First-principles data

Ba2PdNiSb2 (P-6m2) (+2.4% biaxial strain in the (0001) plane, other dimensions held) was studied in HISS, where its calculated band gap Eg equals 0.0 eV. Within PET-OMat-S (machine-learned potential), Co2Cu4Al (No. 12) is found to have a formation energy of 0.0 eV atom⁻¹. KVCl6 (No. 216) was studied in PBEsol, where its formation energy equals -1.3 eV atom⁻¹. Within r2SCAN+D3(BJ), TiSHCl (R3m) (+1.6% biaxial strain in the (0001) plane, other dimensions held) is found to have a directional harmonic mean hole mass ⟨1/mh*⟩⁻¹ of 1.189 m₀, an elastic strain energy of 5.598 meV atom⁻¹ and an average in-plane stress (σxx + σyy)/2 (tensile > 0) of 3.718 GPa. Sn8Si7C (R3m) was studied in MACE-MPA-0 (machine-learned potential) (remark: without LO-TO splitting), where its ω_max(Γ) equals 422 cm⁻¹. Within DD-RSH-CAM, sulphur (S) (No. 20) is found to have a calculated direct gap Eg,dir of 3.149 eV. Mo3Rh2Cu3 (No. 155) was studied in MACE-MPA-0 (machine-learned potential), where its isotropic shear modulus μ (Hill approximation) equals 71.47 GPa, its E_Hill equals 193.7 GPa, its C11 equals 310.3 GPa, its C12 equals 171.0 GPa, its C13 equals 181.8 GPa and its C33 equals 311.8 GPa. Within HSE06+BSE, Mg2Ta2O7 (C2/m) is found to have a binding energy Eb of the lowest-energy direct exciton of 1.391 eV, a lowest optically allowed excitonic transition energy of 4.194 eV, a strong-absorption onset (α = 10 μm⁻¹) of 4.362 eV, a R(589 nm) of 10.25 % and a refractive index at a wavelength of 589 nm of 1.942. Within PBEsol, PdPtBi2O8 (No. 10) (+1% (100) biaxial strain, out-of-plane dimension fixed) is found to have a density of states N(E) averaged over approximately EF ± 0.4 eV of 0.432 states/eV per atom, an elastic strain energy of 2.471 meV atom⁻¹ and an average in-plane stress (σxx + σyy)/2 (tensile > 0) of 3.448 GPa. Within HSE06, scheelite strontium tungstate (No. 88) (uniaxially strained by +1.5% along [110]) is found to have an atomic volume of 15 Å³/atom. Within MACE-MPA-0 (machine-learned potential), Zr2PdAg3Al2 (No. 156) (remark: without LO-TO splitting) is found to have an ω_max(Γ) of 285 cm⁻¹. Ti4AuIn3 (No. 123) was studied in HISS+SOC, where its calculated band gap Eg equals 0.0 eV. Within HSE06+D3, tetragonal CHN (under an applied pressure of 1.5 GPa) is found to have a dilatation ΔV/V of -14.77 %. Measurements on unstrained C6Al2Cl10N2S4 (P-1) find a volume of 22.63 Å³/atom (293 K, diffraction). Within r2SCAN+D3(BJ), C6Al2Cl10N2S4 (No. 2) (uniaxially strained by -2% along [001]) is found to have an atomic volume of 22 Å³/atom. K2SI3Br3 (No. 42) ((001)-plane biaxial strain: +2.4%) was studied in PBEsol+D3, where its calculated band gap Eg equals 0.7 eV. TaMo2Se2Te4 (No. 156) was studied in BEEF-vdW, where its atomic volume equals 26 Å³/atom. Pb4GaTaO8 (No. 65) was studied in PBEsol, where its directional harmonic mean hole mass ⟨1/mh*⟩⁻¹ equals 0.440 m₀. Zn3Hg3Se5Te (P3m1) was studied in PBEsol, where its atomic volume equals 26 Å³/atom. Measurements on NiSb2O6 (P42/mnm) find an ordered moment of 1.6 μB (for Ni, 1.5 K, neutron powder diffraction). Within v2-sregTM, nickel antimonate (NiSb2O6) (No. 65) is found to have a density of states N(E) averaged over approximately EF ± 0.4 eV of 0.147 states/eV per atom, a near-EF spin polarization of -27.40 % and a largest local spin magnetic moment μ_spin of 1.657 Bohr magnetons. LiNbPt2 (P4/mmm) (+2% biaxial strain in the (001) plane, other dimensions held) was studied in r²SCAN (remark: doubtful), where its elastic strain energy equals 12.28 meV atom⁻¹. NaLi2Rh3S6 (No. 148) (uniaxially strained by -0.8% along [0001]) was studied in HSE06, where its calculated band gap Eg equals 2.1 eV. Within r²SCAN, RbErS2 (No. 166) (under an applied pressure of 6 GPa) is found to have a calculated band gap Eg of 0.0 eV. Within TPSS, β-boric oxide (remark: doubtful: it includes the strain energy of another functional's geometry) is found to have an energy per atom referenced to the P3121 structure of 1.08 meV atom⁻¹. Within HSE06, strontium aluminum niobate (Sr2AlNbO6) (No. 123) (uniaxially strained by +1% along [001]) is found to have a calculated band gap Eg of 1.9 eV.